First-principles data

At the PET-OMAD-S+D3(BJ) (machine-learned potential) level, ZrSn2N4 (space group R3m, #160) shows a shear modulus (Hill average) of 65.42 GPa, a Young's modulus (Hill average) of 176.1 GPa, an elastic constant C11 of 287.5 GPa, an elastic constant C12 of 159.6 GPa, an elastic constant C13 of 131.3 GPa and an elastic constant C33 of 296.3 GPa.
According to SG4, ZnSn4SeTe4 (space group I4mm, #107) has a volume of 28.1 Å³ per atom.
At the r2SCAN level, LiBeP (space group P-6m2, #187) shows a formation energy of -0.59 eV per atom.
According to r2SCAN, Ta2NbRu (space group P4/mmm, #123) ((100) in-plane biaxial strain of -1.5%) (remark: without LO-TO splitting) has a highest zone-center phonon frequency of 263 cm⁻¹.
At the r2SCAN level, ordered BaAl0.5Ga1.5Se4 (space group Pm, #6) shows a formation energy of -1.35 eV per atom.
According to optB88-vdW, β-ZrSi (space group Cmcm, #63) has a volume of 17.8 Å³ per atom. In experiments on ZrSi (Cmcm), the volume is 17.49 Å³/atom (diffraction).
According to PBEsol, ordered Mg0.25Cd0.5Zn0.25S (space group P-42m, #111) has an elastic Debye temperature of 267.4 K.
At the LAK level, CdPbTeO6 (space group P312, #149) shows a formation energy of -1.25 eV per atom.
At the PET-MAD-S 1.6 (machine-learned potential) level, Mo2Si (space group I4/mcm, #140) shows a volume of 14.3 Å³ per atom.
At the MACE-MPA-0 (machine-learned potential) level, ordered Ge0.25Sn0.75 (space group I-42d, #122) shows a volume of 32.1 Å³ per atom.
According to SCAN, Bi2ScAlO6 (space group R3, #146) has a computed band gap of 3.27 eV.
At the PBEsol level, FrRb2Ag3P2 (space group R-3m, #166) (remark: doubtful) shows a static dielectric constant of 12.7.
At the r2SCAN level, ordered PbSe0.5Te0.5 (space group Pmm2, #25) shows a lowest optical phonon at the zone centre (negative if imaginary) of -43.67 cm⁻¹.
According to r2SCAN, fluorite-type SrCl2 (space group Fm-3m, #225) has a lowest optical phonon at the zone centre (negative if imaginary) of 140.8 cm⁻¹, a mean lattice thermal conductivity at 300 K of 2.901 W/(m K) and a mean lattice thermal conductivity at 300 K with a single isotope of each element of 2.924 W/(m K). Measurements on it find a thermal conductivity of 2.2074 W/(m K) (ceramic, 299.01 K, hot pressed with 3 vol% TiO2, corrected for TiO2 and radiation, radial heat flow).
According to LDA, CaZn2O3 (space group Immm, #71) has a formation energy of -2.18 eV per atom.
At the HSE06 level, CdPtAgAu5 (space group Immm, #71) shows a formation energy of -0.08 eV per atom.